Calculations on chalcopyrite MgSiAs2 with DFT-r2SCAN yield an elastic stiffness constant C13 of 54.09 GPa, an elastic stiffness constant C33 of 76.69 GPa, an elastic stiffness constant C44 of 47.51 GPa, a νH of 0.289, a longitudinal sound speed in the polycrystalline material of 5.505 km/s and a vt (polycrystal) of 3.001 km/s.

Calculations on Al3PAsSb (space group P3m1) with DFT-PBE yield an elastic stiffness constant C33 of 130.6 GPa, an elastic stiffness constant C44 of 32.28 GPa, a νH of 0.256, a calculated Vickers hardness (empirical relation) of 5.575 GPa, a longitudinal sound speed in the polycrystalline material of 5.703 km/s and a vt (polycrystal) of 3.267 km/s.

Calculations on fluorite-type ScH2 (space group Fm-3m, No. 225) with DFT-r2SCAN yield a volume of 9.0 Å³/atom. When it is measured, the volume is 9.12 Å³/atom (diffraction).

Calculations on monoclinic In2GeHfO7 (space group Cm, No. 8) (biaxially strained by +3% in the (001) plane) with DFT-PBEsol yield a lattice parameter along the a axis of 6.881 Å, a b-axis length of 9.176 Å, a c of 5.146 Å, a density of 6.207 g/cm^3, a mean nearest-neighbour (NN) spacing of 1.897 Å and a shortest Ge nearest-neighbour distance of 1.745 Å.

With PET-OMat-S (machine-learned potential), we obtain for B2 TiRu (+2.4% axial strain along [110] at fixed cross-section) a lowest optical phonon frequency at Γ (imaginary shown as negative) of 193.8 cm-1.

With PET-OMat-S+D3(BJ) (machine-learned potential), we obtain for trigonal yttrium aluminum nitride YAlN2 (space group P3m1, No. 156) (remark: without LO-TO splitting) a highest optical phonon frequency at Γ of 793 cm-1.

With HSE06@PBE, we obtain for monoclinic ordered GeS0.25Se0.75 (space group Pm, No. 6) (at 6 gigapascals) a calculated E_gap of 0.58 eV. Measurements on GeS0.25Se0.75 (alloy, Pnma) find a band gap of 1.27 eV (nanostructure, diffuse reflectance).

With DFT-PBEsol, we obtain for tetragonal ordered Ga0.5Al0.5Sb0.25As0.75 (space group P-4m2, No. 115) (remark: doubtful) a static k value of 15.5.

Calculations on a sheet of SnPbSSe (+0.75% biaxial strain in its plane) with DFT (LDA) (remark: doubtful) yield an electron affinity (EA) of 3.71 eV.

With DFT-PBEsol, we obtain for trigonal ordered Ga1.5Al1.5NAs2 (space group P3m1, No. 156) a DOS within ~0.4 eV of EF of 0.090 states/eV per atom.

With WC, we obtain for zinc-blende Si0.5Ge0.5 (remark: doubtful: it includes the strain energy of another functional's geometry) a ΔE vs. Pmma order of 8.286 meV/atom.

With DFT-PBE, we obtain for tetragonal lanthanum iron gold silicide La2Fe3AuSi4 (space group P-4m2, No. 115) (remark: not the ground state; doubtful: it includes the strain energy of another functional's geometry) a ΔHf of -0.55 eV per atom.